Computed values

Task: estimate the MACE-MPA-0 (machine-learned potential) result for monoclinic Al2ScInN4 (P2/m) (remark: without LO-TO splitting).
Answer: ω_max(Γ) 612 cm^-1

Q: What does DFT (PBE) give for cubic LiBaBiTeO6 (F-43m) (remark: without LO-TO splitting)?
A: The ω_max(Γ) is 693 cm^-1.

Task: estimate the DFT-LDA result for hexagonal BN (P-6m2) (+2.25% shear strain between [1-100] and [0001]) (remark: doubtful: differences from other cells or methods may come from unequal k-meshes, smearings or other settings; without LO-TO splitting).
Answer: ω_max(Γ) 1391 cm^-1
Measurements on unstrained BN (hexagonal layered (h-BN), P63/mmc) find a highest zone-centre phonon of 1365 cm⁻¹ (powder, Raman spectroscopy).

Q: What does DFT (PBEsol) give for delta-WN (remark: without LO-TO splitting)?
A: The ω_max(Γ) is 483 cm^-1.